At the r2SCANh level, Ti2CdCaO6 (No. 11) shows a theoretical band gap E_g of 3.5 eV.
According to HSE06, Zn2InPS2 (Pca21) has a theoretical band gap E_g of 2.5 eV.
According to r2SCANh, SmHS (No. 194) (remark: 4f levels left out) has a theoretical band gap E_g of 3.0 eV.
According to HSE06, Ba3WN4 (I-43m) has a theoretical band gap E_g of 2.8 eV.
At the r²SCAN level, Sc8Co7Rh (Pm-3m) shows a theoretical band gap E_g of 0.0 eV.
At the HSE06 level, AgTlI2 (No. 140) shows a theoretical band gap E_g of 2.0 eV.
In the lab, GeTe (distorted rock salt, R3m) shows a band gap of 0.6 eV. At the r2SCAN+rVV10 level, GeTe (P63mc) shows a theoretical band gap E_g of 0.3 eV.
At the HSE06 level, 2H-VS2 shows a theoretical band gap E_g of 1.0 eV.
Experiment gives Bi2S3 (Pnma) a band gap of 1.33 eV. According to HSE06, stibnite-type Bi2S3 has a theoretical band gap E_g of 2.0 eV.
According to an optimally tuned hybrid, DySF (No. 129) (remark: 4f levels left out) has a theoretical band gap E_g of 2.7 eV.
According to r²SCAN, ScBiCl6 (No. 5) has a theoretical band gap E_g of 4.0 eV.
At the r²SCAN level, Ga12O17F (No. 8) shows a theoretical band gap E_g of 0.0 eV.
According to HSE06, RbB18N21 (No. 6) has a theoretical band gap E_g of 4.7 eV.
At the HSE06 level, SnZrRu2 (No. 225) shows a theoretical band gap E_g of 0.5 eV.
According to HSE06, wolframite-type ScTaO4 (P2/c) has a theoretical band gap E_g of 5.8 eV.
At the HSE06 level, AlAuLi2As2 (No. 33) shows a theoretical band gap E_g of 1.2 eV.
At the r²SCAN level, BiAg2Li3NaSb (No. 115) shows a theoretical band gap E_g of 0.0 eV.
In experiments on Mo3Si (Pm-3n), the band gap is 0 eV (a metal, no gap). At the r²SCAN level, Mo3Si (No. 121) shows a theoretical band gap E_g of 0.0 eV.
At the r²SCAN level, BeWO4 (F-43m) shows a theoretical band gap E_g of 5.2 eV.
At the HSE06 level, Al4ZnP4S (No. 160) shows a theoretical band gap E_g of 2.3 eV.
At the r²SCAN level, Ti8C3N2 (C2/m) shows a theoretical band gap E_g of 0.0 eV.
According to an optimally tuned hybrid with spin-orbit coupling, ScNb3O6 (P6322) has a theoretical band gap E_g of 1.8 eV.
According to HSE06, Ir9In7S24 (No. 12) has a theoretical band gap E_g of 1.1 eV.
According to r2SCAN+U, Cu2Pb3O4 (No. 229) has a theoretical band gap E_g of 2.6 eV.
According to HSE06, ordered AlAs0.25P0.75 (No. 38) has a theoretical band gap E_g of 2.0 eV.
At the HSE06 level, RhSiSe (No. 61) shows a theoretical band gap E_g of 1.2 eV.
According to r²SCAN, BaGeO3 (No. 19) has a theoretical band gap E_g of 4.4 eV.
According to PBEsol, Tc7MoZr4 (No. 164) has a theoretical band gap E_g of 0.0 eV.
At the HSE06 level, WLuB4 (No. 65) shows a theoretical band gap E_g of 0.0 eV.
According to HSE06, NbP4O12 (No. 60) has a theoretical band gap E_g of 2.1 eV.
At the HSE06 level, CaAl2C2 (P-3m1) shows a theoretical band gap E_g of 1.6 eV.
According to r2SCANh, Y2O2Te (I4/mmm) has a theoretical band gap E_g of 1.9 eV.